Compound & Space group & System & Functional & Remark & Result & expt. \\
\hline
alpha-B & R-3m & +1.6% uniaxial strain along [11-20] & PBEsol & - & volume 7.2 Å³ per atom & unstrained B (R-3m): volume = 7.32 Å³/atom (diffraction) \\
hexagonal Sc3Ni2Ag3 & P-62m, hexagonal & - & r2SCAN & - & formation enthalpy -0.35 eV per atom & - \\
KU2S6 & Immm & - & PBEsol & - & volume 22.2 Å³ per atom & - \\
VMo3S7Se & Cm & -3% uniaxial strain along [001] & rVV10 & - & volume 18.3 Å³ per atom & - \\
monoclinic Ta2Sn2S6TeSe & Cm, monoclinic & - & PET-OMAD-S (machine-learned potential) & - & polycrystalline shear modulus in the Voigt-Reuss-Hill approximation 17.80 GPa; modulus of elasticity (Hill average) 41.75 GPa; Poisson's ratio (Hill) 0.173; longitudinal sound speed in the polycrystalline material 2.787 km/s; transverse acoustic velocity vT in polycrystalline form 1.752 km/s; θD from elastic constants 199.6 K & - \\
rhombohedral ScAsSeTe2 & R-3m, rhombohedral & at the lattice parameters of ScSbSeTe2 & r2SCAN+D3(BJ) & - & mean distance to the closest neighbouring atom 2.848 Å; average nearest-neighbor distance at the 6-coordinate As site 2.854 Å & - \\
Ti5Mo4Fe & P4/mmm & - & PBEsol & - & formation enthalpy -0.11 eV per atom & - \\
BaPbHf2O6 & Pmm2 & +6.75% shear strain between [001] and [010] & MACE-MPA-0 (machine-learned potential) & - & strain energy per atom 15.66 meV atom⁻¹; σ_shear 4.982 GPa & - \\
cubic ordered Sc0.25Al0.75N & P-43m, cubic & - & PBEsol & - & volume 11.4 Å³ per atom & - \\
tetragonal RbBaTeF & P4/nmm, tetragonal & - & HSE06 & - & volume 32.6 Å³ per atom & - \\
tetragonal LaRu2SiP & I4mm, tetragonal & - & r2SCAN & - & formation enthalpy -1.08 eV per atom & - \\
triclinic C20H14MnO10 & P-1, triclinic & - & HSE06 & doubtful & directionally averaged hole effective mass (harmonic mean) 7.502 m_0 & - \\
orthorhombic In5N2Sb3 & Imm2, orthorhombic & - & r2SCAN & - & density of states N(E) averaged over approximately EF ± 0.2 eV 0.230 states/eV per atom & - \\
orthorhombic CaAu2SiS4 & I222, orthorhombic & - & HSE06 & - & density 4.977 g/cm³; mean distance to the closest neighbouring atom 2.272 Å; unit cell dimension a 6.208 Å; b-axis lattice constant 6.923 Å; c-axis length 9.167 Å; average nearest-neighbor distance at the 4-coordinate Ca site 2.784 Å & - \\
Ba2PbO2S2 & P21/m & on the lattice of Ba2GeO2S2 & mBJ & - & calculated minimum direct band gap 1.927 eV & - \\
rhombohedral CoLa2MnO6 & R-3, rhombohedral & - & r2SCAN & - & volume 11.6 Å³ per atom & - \\
ferberite (FeWO4) & P2/c, monoclinic & - & PBEsol & - & density of states N(E) averaged over approximately EF ± 0.4 eV 0.485 states/eV per atom; spin polarization near the Fermi level -99.67 %; highest spin moment of any atom 3.541 Bohr magnetons & ordered moment = 4.75 μB (for Fe, 30 K, neutron powder diffraction) \\
hexagonal MoSe2 & P-6m2, hexagonal & 1 GPa & GFN1-xTB (tight binding) & doubtful: it relaxed to a cell whose proportions differ from the given one's by over 8% & volume 21.3 Å³ per atom & - \\
rhombohedral AgRhSe2 & R-3m, rhombohedral & - & LDA & without LO-TO splitting & maximum zone-center phonon frequency (no LO-TO splitting) 229 cm-1 & - \\
monoclinic Ag2SiTe3 & Cm, monoclinic & - & HSE06 & - & calculated energy gap 0.00 eV & - \\
triclinic ordered RhAl0.625Ga0.375 & P1, triclinic & P1 configuration, 58% heteroatomic pairs & PET-OMAD-S+D3(BJ) (machine-learned potential) & - & formation enthalpy -0.82 eV per atom & - \\
rhombohedral Ti4C3Sb & R-3m, rhombohedral & - & r2SCAN & - & formation enthalpy -0.91 eV per atom & - \\
orthorhombic ordered Cd0.5Hg0.5S & Pna2_1, orthorhombic & +1.5% (001) biaxial strain, out-of-plane dimension fixed & r2SCAN & - & CBM effective mass 0.08 m_0 & - \\
monoclinic Fe3Cu5 & P2/m, monoclinic & 16 GPa & MACE-MPA-0 (machine-learned potential) & - & volume 11.0 Å³ per atom & - \\